Benchmark for C3H6NNaO4 (P21/c)

Volume: measured: 9.08 Å³/atom (293 K, diffraction) | calculated: r²SCAN+rVV10 8.46 Å³/atom